Computed values

Crystal	Space group	Case	Theory	Remark	Result	experiment
ScPtGa	P-6m2	neutral Ga vacancy (V(Ga)), 36-atom supercell, referenced to the pure elements	r2SCAN	doubtful: the cells may differ in a second way, such as a distortion that only some of them made, so their differences needn't come from the stated change	defect formation energy 1.9 eV	-
Fe2Co2Al	R-3m	(0001) surface, 4.1 Å film	PBEsol+DMFT	-	calculated energy gap 0.0 eV	-
AlB2-type ScB2	P6/mmm	Zn substituting for Sc, 1 in 8	PET-OMAD-S (machine-learned potential)	-	substitutional energy 3.6 eV	-
Al₅N₃O₃	Pmm2	P atom occupying an O lattice site (P(O)) (2-fold site), site fraction 1/12	SevenNet-l3i5 (machine-learned potential)	-	substitutional energy 6.0 eV	-
(110) Au₄Al₃ surface	I4/mmm	slab thickness = 9.8 Å	r2SCAN	-	average nearest-neighbour interatomic distance 2.606 angstrom; film thickness t from the outermost nuclear positions 7.652 angstrom; minimum interatomic distance 2.556 angstrom	-
NbAuAl	P63/mmc	neutral Nb vacancy, 36-atom cell	MS0	-	density of states N(E) averaged over approximately EF ± 0.4 eV 0.626 states/eV per atom	-
Ba2AgSi	R3m	(11-20) surface, 9.1 Å film	MACE-MPA-0 (machine-learned potential)	-	E_surf 0.5 J m⁻²	-
cadmium indate	I4₁/amd	Gd atom occupying an In lattice site (Gd(In)), site fraction 1/8	LDA+U	-	total spin magnetic moment of the cell 7 μ_B; largest local magnetic moment (spin contribution) 6.853 μ_B	-
AsP	-	freestanding sheet	PBEsol	doubtful	CBM depth below vacuum 4.3 eV	-
Ge₂Si₇C₃	Cm	-	GFN1-xTB (tight binding)	-	atomic volume 16 Å^3/atom	-
monoclinic sodium hexafluorovanadate(III)	-	-	r2SCAN	-	cell parameter a 5.451 angstrom; cell length b 5.726 angstrom; unit cell dimension c 9.532 angstrom	a = 5.51, b = 5.725 Å (experimental cell quoted from He et al., on the paper's own axes)
(0001) Sc₄Co₂Cu surface	R-3m	slab thickness = 21.1 Å	optB86b-vdW	-	density of states N(E) averaged over approximately EF ± 0.2 eV 0.791 states/eV per atom	-
Cu₄AlGa₂BS₈	C2	-	r2SCAN	-	orientationally averaged effective hole mass (harmonic average) 0.843 m0; energy of mixing ΔE_mix (reference states: Cu₂AlGaS₄ and Cu₂GaBS₄, both in space group I-4) 16.45 meV/atom	-
AgCd₂AlTe₄	I-42m	P atom occupying a Te lattice site (P(Te)), site fraction 1/16	r2SCAN+D3(BJ)	doubtful: it includes the strain energy of another functional's geometry	substitutional energy 1.4 eV	-
Cr2Ta2C3	P-1	-	r2SCAN	-	cell parameter a 3.019 angstrom; cell length b 5.147 angstrom; unit cell dimension c 5.379 angstrom	-
Ti3Sn	Pm-3m	Ta substituting for Sn, 1 in 8	LDA	-	density of states N(E) averaged over approximately EF ± 0.4 eV 1.409 states/eV per atom	-
Ti2N	P-3m1	-	HSE06	-	density of states N(E) averaged over approximately EF ± 0.4 eV 0.590 states/eV per atom	-
hexagonal magnesium boron nitride	-	-	B1WC	-	calculated largest eigenvalue gap in the neighborhood of the Fermi level 2.434 eV; calculated energy of the lowest unoccupied state relative to the highest occupied state 2.434 eV	-
HfPt₃Se₈	P-3m1	neutral Pt vacancy (V(Pt)) (site 2 of 2), supercell of 36 atoms	r2SCAN+D3(BJ)	-	mean outward NN displacement Δr around the defect 0.060 angstrom; maximum host-atom displacement 0.295 angstrom	-
CaCuSb	P63/mmc	Bi substituting for Ca, 1 in 8	PBEsol	-	substitutional energy 3.0 eV	-
YFe₂O₄	C2/m	neutral Fe interstitial (Feᵢ), 28-atom supercell, referenced to the pure elements	HSE06	doubtful: it includes the strain energy of another functional's geometry	defect formation energy 1.9 eV	-
Mn₂Fe₃Co₄Ni₃	Cm	neutral Co vacancy (V(Co)) (next to 5 Co, 4 Mn and 3 Ni), supercell of 36 atoms	PBEsol	doubtful	mean outward NN displacement Δr around the defect -0.018 angstrom; maximum host-atom displacement 0.061 angstrom	-
LiBrF4	I-4	S substituting for Br, 25% S	AM05	doubtful	calculated largest eigenvalue gap in the neighborhood of the Fermi level 1.272 eV	-
Na2Ga2O2SSe	Pm	Pb substituting for Na (4-fold site), 1 in 8	PBEsol	-	calculated largest eigenvalue gap in the neighborhood of the Fermi level 1.802 eV; calculated energy of the lowest unoccupied state relative to the highest occupied state 0.037 eV	-